| crystal | space group | case | method | remark | result | experiment |
|---|---|---|---|---|---|---|
| Zn3S2Se | Cm | - | SCAN | - | hole mass (harmonic mean over directions) 0.432 m_e | - |
| CdGe₂Sb₄Sn | Cm | - | GGA-PBEsol | - | density 6.002 g/cm³; mean distance to the nearest neighbour 2.755 Å; lattice constant a 12.75 Å; lattice constant b 6.183 Å; lattice constant c 7.103 Å; β of the conventional cell 121.4 ° | - |
| Mn₃Pt₂W₃ | P-6m2 | - | MACE-MPA-0 (machine-learned potential) | - | shear modulus (Hill average) 73.58 GPa; Young's modulus (Hill average) 195.4 GPa; elastic constant C11 298.0 GPa; elastic constant C12 161.2 GPa; elastic constant C13 117.5 GPa; elastic constant C33 314.9 GPa | - |
| IPTa | P-6m2 | P-6m2-ordered, unlike-pair fraction 5% | PET-MAD-S 1.6 (machine-learned potential) | doubtful: it includes the strain energy of another functional's geometry | energy relative to the P-6m2 order with 30% unlike pairs -95.95 meV/atom | - |
| Te-I | - | - | PET-OMat-S+D3(BJ) (machine-learned potential) | - | volume 33 Å³ per atom | volume 33.94 Å³/atom (diffraction) |
| O₄SiTi | Pmn2₁ | - | r²SCAN | doubtful: it includes the strain energy of another functional's geometry | energy of formation -3.1 eV per atom | - |
| O₂Ti (anatase) | - | uniaxially strained by +1% along [110] | GFN1-xTB (tight binding) | - | energy relative to the unstrained cell 0.591 meV/atom; uniaxial stress, positive in tension 1.852 GPa | - |
| WO3 | Pm-3m | +1% biaxial strain in the (001) plane | GGA-PBE | - | density 6.705 g/cm³; mean distance to the nearest neighbour 1.925 Å; shortest distance from W to its first shell of neighbours 1.914 Å; longest distance from W to its first shell of neighbours 1.936 Å; strain normal to the (001) plane -0.143 % | unstrained WO3 (P21/c): density 7.16 g/cm³ (specific gravity) |